Computed values

BaHg4Sb2 (space group C2/m)
functional: MACE-MPA-0 (machine-learned potential)
arithmetic mean of the Voigt and Reuss shear moduli: 6.65 GPa
VRH-averaged elastic modulus E: 18.29 GPa
polycrystalline Poisson's ratio ν (Hill average): 0.376
isotropic aggregate VP: 1.919 km/s
polycrystalline shear wave velocity: 0.856 km/s
ΘD (elastic): 91.58 K

CSi4 (space group Imm2)
functional: PBEsol
bulk modulus: 110 GPa

Ag2In3Bi (space group Fmm2)
functional: PET-OMat-S (machine-learned potential)
arithmetic mean of the Voigt and Reuss shear moduli: 10.25 GPa
VRH-averaged elastic modulus E: 28.48 GPa
polycrystalline Poisson's ratio ν (Hill average): 0.390
isotropic aggregate VP: 2.573 km/s
polycrystalline shear wave velocity: 1.094 km/s
ΘD (elastic): 126.1 K

Fe3Ni (space group P4/mmm)
functional: RPA@PBEsol
remark: doubtful: it includes the strain energy of another functional's geometry
energy relative to the R-3m phase: 20.47 meV per atom

Pb3HgS2Se2 (space group R3m)
functional: PBEsol
cell volume per atom: 32.9 A^3/atom

PdPt2NiGe2 (space group P3m1), at a pressure of 4.5 GPa
functional: PBEsol
cell volume per atom: 14.3 A^3/atom

CuZr (space group Pm-3m), +3% uniaxial strain along [111]
functional: PBEsol
lattice parameter a: 3.238 Å
mass density: 7.579 g/cm3
mean nearest-neighbour distance: 2.779 Å
minimum distance from Cu to its nearest neighbors: 2.779 Å
distance from copper to the furthest atom in its first coordination sphere: 2.878 Å
mean ε_trans: -1.009 %
experiment: unstrained CuZr (amorphous, metallic glass): density 7.33 g/cm³; unstrained CuZr (Pm-3m): a = 3.256 Å (reference value quoted for comparison with XRD)

Ru6CuRhAl16 (space group C2/m), +2% biaxial strain in the (001) plane
functional: PET-OMAD-S (machine-learned potential)
cell volume per atom: 14.0 A^3/atom

MnPdP (space group P-62m)
functional: PBEsol
remark: not the ground state
bulk modulus: 119 GPa

MoV2Te4 (space group C2/m)
functional: PET-OMat-S (machine-learned potential)
formation enthalpy: -0.17 eV atom⁻¹

K3Rb3H4F2 (space group C2)
functional: r²SCAN+D4+SOC
directional harmonic mean hole mass ⟨1/mh*⟩⁻¹: 1.522 m_e

Sr3Bi2O8 (space group R-3m)
functional: GW (G0W0@PBE)
calculated Eg: 3.07 eV